formula & space group & theory & volume [Å³ per atom] & measured \\
\hline
Co$_2$Ni$_5$Ir intermetallic & #139 & PET-OMat-S (machine-learned potential) & 11.4 & - \\
barium lanthanum oxide Ba$_3$La$_4$O$_9$ & #146 & HSE06 hybrid DFT & 19.6 & - \\
MgZr$_3$ intermetallic & #166 & EAM (force field) & 22.7 & - \\
MgSi2O5 & Cmcm & SevenNet-l3i5+D3(BJ) (machine-learned potential) & 9.6 & - \\
DyRh2Si2 & I4/mmm, No. 139 & PET-OMat-S (machine-learned potential) & 16.4 & - \\
VMo$_4$Ir$_5$ intermetallic & #123 & SevenNet-0 (machine-learned potential) & 14.9 & - \\
Cs3RbPd2H4 & Amm2 & DFT-LDA & 23.2 & - \\
ScTi$_4$Ir$_5$ intermetallic & #123 & r2SCAN meta-GGA & 15.2 & - \\
NaO$_2$Cl & #15 & DFT (PBEsol) & 15.0 & - \\
ordered ScTe$_{0.75}$Se$_{0.25}$ & #221 & DFT (PBEsol) & 23.3 & - \\
Nb8Co12GaSiGe2 & P3m1 & PET-OMat-S (machine-learned potential) & 13.2 & - \\
Cu2SiSSe2 & Cmc21 & HSE06 hybrid DFT & 19.8 & - \\
La$_4$Ni$_3$PtSn$_2$ intermetallic & #8 & MACE-MPA-0 (machine-learned potential) & 23.7 & - \\
NaCl-type LaTe & - & TM & 33.2 & volume 32.91 Å³/atom (diffraction) \\
Cs4BeAsP & R3m & vdW-DF3-opt1 & 39.5 & - \\
CaHSBr & P63mc & HSE06 hybrid DFT & 26.9 & - \\